Computed values

BeZn3S4 [P-43m, no. 215] by PBEsol → volume 17.9 Å3/atom
SrRh2P2 [P3_221, no. 154] by r2SCAN+rVV10 → volume 18.3 Å3/atom
MgNi2O3 [C2/m, no. 12] by r2SCAN → volume 9.1 Å3/atom
Cu2SiTe2S [Cm, no. 8] by r2SCAN+D4 → volume 22.5 Å3/atom
Sc2ZnAl3 [R-3m] by AM05 → volume 17.4 Å3/atom
ordered Ga2S2Te0.5Se0.5 [Imm2, no. 44] by PET-OMAD-S (machine-learned potential) → volume 24.8 Å3/atom
CaNi3ZnAl [P2/m, no. 10] by r2SCAN+SOC → volume 14.7 Å3/atom
RbGaTe2 [I4/mcm, no. 140] by PBEsol → volume 33.0 Å3/atom
ordered W0.75Mo0.25N [Pm, no. 6] by PBEsol → volume 11.5 Å3/atom
LaPt2ZnSi2 [P-3m1, no. 164] by MACE-MPA-0 (machine-learned potential) → volume 18.3 Å3/atom
ordered Zr2.5Ti0.5Sn [I4/mmm, no. 139] by AM05 → volume 20.8 Å3/atom
Mg3BeSe4 [P-43m] by r2SCAN → volume 23.7 Å3/atom
AuInAg2 [P4mm] by r2SCAN+D3(BJ)-ATM → volume 18.6 Å3/atom
PdAuZn [I4mm, no. 107] by MS-PBEl → volume 15.0 Å3/atom
Ru2Al3 [I4/mmm, no. 139], -1.5% biaxial strain in the (110) plane by PET-MAD-S 1.6 (machine-learned potential) → volume 13.3 Å3/atom
Zn3TeS2 [I2_12_12_1, no. 24], +1% biaxial strain in the (001) plane by LDA → volume 19.6 Å3/atom
Y3GaSe2 [C2/m] by PET-MAD-S 1.6 (machine-learned potential) → volume 25.0 Å3/atom
ordered PbSe0.5S1.5 [Fmm2, no. 42] by LDA → volume 23.5 Å3/atom
wadsleyite (magnesium orthosilicate) by SevenNet-l3i5 (machine-learned potential) → volume 10.0 Å3/atom; vs expt.: volume = 9.62 Å³/atom (diffraction)
In4GaAs5 [Imm2] by PBEsol → volume 27.0 Å3/atom
Al5AsSb4 [I-4m2] by PET-MAD-S 1.6 (machine-learned potential) → volume 28.2 Å3/atom
NaMgZnBO3Br2 [R3, no. 146] by PBEsol → volume 21.0 Å3/atom
Cu3Au-type TaIr3 by PBEsol → volume 14.6 Å3/atom; vs expt.: volume = 14.70 Å³/atom (diffraction)
ordered Ti0.5Zr0.5WSi [I4mm, no. 107] by PBEsol → volume 16.2 Å3/atom
ScPd2Zn3 [P4mm, no. 99] by PBEsol → volume 15.1 Å3/atom
Y3NbO7 [Cmcm, no. 63] by HSE06 → volume 13.0 Å3/atom
BaIn2 [Imma, no. 74], -1.5% biaxial strain in the (001) plane by PBEsol → volume 30.6 Å3/atom
hcp Ag [P63/mmc], +1% biaxial strain in the (11-20) plane by LDA → volume 16.3 Å3/atom; vs expt.: unstrained Ag (P63/mmc): volume = 17.81 Å³/atom (diffraction)
ramsdellite TiO2 [Pnma] by PBEsol+U → volume 11.7 Å3/atom; vs expt.: volume = 11.43 Å³/atom (diffraction)
Mg4IrCu [I422, no. 97], at 7.5 GPa by HISS → volume 16.6 Å3/atom
Sr6AsN [C2/m, no. 12] by PET-MAD-S 1.6 (machine-learned potential) → volume 39.8 Å3/atom
ScGa2Zr3N6 [C2/m, no. 12] by PBEsol → volume 11.2 Å3/atom